Calculated properties

## Mg2CdZnO4 (I-42m), +2.4% biaxial strain in the (001) plane
rev-vdW-DF2 results
atomic volume: 13.1 Å3/atom

## C1 In1 Sc2 (R3m)
DFT (PBEsol) results
atomic volume: 18.0 Å3/atom

## Sr3CaH8 (I4/mmm)
DFT-LDA results
atomic volume: 14.9 Å3/atom

## Al2 As1 In2 Sb3 (P-4m2)
PET-OMAD-S (machine-learned potential) results
atomic volume: 30.0 Å3/atom

## Ba2 H2 S1 (P-3m1)
r2SCAN meta-GGA results
atomic volume: 25.9 Å3/atom

## Mg2Si (Fm-3m), +2.4% uniaxial strain along [001]
DFT (PBEsol) results
atomic volume: 21.4 Å3/atom
expt.: unstrained Mg2Si (Fm-3m): volume 21.22 Å³/atom (diffraction)

## Br2 Cs1 In1 (R-3m)
r2SCAN meta-GGA results
atomic volume: 42.4 Å3/atom

## rhombohedral S (R-3), at 0.5 GPa
HSE06+D3 results
atomic volume: 24.3 Å3/atom
expt.: S (R-3) at ambient pressure: volume 23.56 Å³/atom (183 K, diffraction)

## Co2 Pb1 Zn1 (Immm)
r2SCAN meta-GGA results
atomic volume: 14.1 Å3/atom

## Al1 Ga1 Sb2 (P3m1), -1% uniaxial strain along [0001]
WC results
atomic volume: 29.2 Å3/atom

## Al1 Cu1 Mo3 Nb3 (R3)
r2SCAN meta-GGA results
atomic volume: 15.9 Å3/atom

## Ge2 Mo3 Si1 Ti3 (P-62m), +1% uniaxial strain along [0001]
HSE06 hybrid DFT results
atomic volume: 15.3 Å3/atom

## Au2 Se1 (P-3m1)
HSE03 results
atomic volume: 20.2 Å3/atom

## CdZn3O4 (R3m)
DFT (PBEsol) results
atomic volume: 12.7 Å3/atom

## Al2 In4 P1 Sb5 (P3m1)
r2SCAN+SOC results
atomic volume: 31.6 Å3/atom

## Cu3In (Pm-3m)
r2SCAN meta-GGA results
atomic volume: 13.8 Å3/atom

## Ag2Ga2SeTe3 (C2)
HSE06 hybrid DFT results
atomic volume: 29.4 Å3/atom

## B3 N2 P1 (C222), at 1.5 GPa
PET-MAD-S 1.6 (machine-learned potential) results
atomic volume: 7.8 Å3/atom

## K3 Na1 S2 (P-4m2)
AM05 results
atomic volume: 31.2 Å3/atom

## MgAlIn2 (F222)
r2SCAN meta-GGA results
atomic volume: 21.9 Å3/atom

## Ba2CuAgGe6 (Amm2)
HSE06 hybrid DFT results
atomic volume: 22.2 Å3/atom

## Ge1 Se1 (Cmcm)
rev-vdW-DF2 results
atomic volume: 26.6 Å3/atom
expt.: Ge1 Se1 (Pnma): volume 22.57 Å³/atom (diffraction)

## AgLa2 (P4/mmm)
r2SCAN+D3(BJ) results
atomic volume: 29.9 Å3/atom

## TiSnS3Se (Pm)
rVV10 results
atomic volume: 22.7 Å3/atom

## Hf1 Pd1 Sc2 (P4/mmm)
PET-OMat-S (machine-learned potential) results
atomic volume: 20.6 Å3/atom

## Na2FeBr4 (Cmmm)
HISS results
atomic volume: 28.8 Å3/atom

## ZrRuBr6 (P31m)
r2SCAN+rVV10 results
atomic volume: 28.7 Å3/atom

## Ru1 Ta3 (P4/mmm)
vdW-DF-cx results
atomic volume: 16.6 Å3/atom

## Ag1 Zn2 Zr1 (Amm2)
r2SCAN meta-GGA results
atomic volume: 17.0 Å3/atom

## Cu1 Ga1 Se3 Zn1 (Cm)
r2SCAN meta-GGA results
atomic volume: 22.2 Å3/atom

## Bi2 O6 Sr1 (P-31m)
WC results
atomic volume: 16.5 Å3/atom
expt.: volume 15.77 Å³/atom (diffraction)

## InAlPAs (Cc)
PET-OMat-S (machine-learned potential) results
atomic volume: 24.8 Å3/atom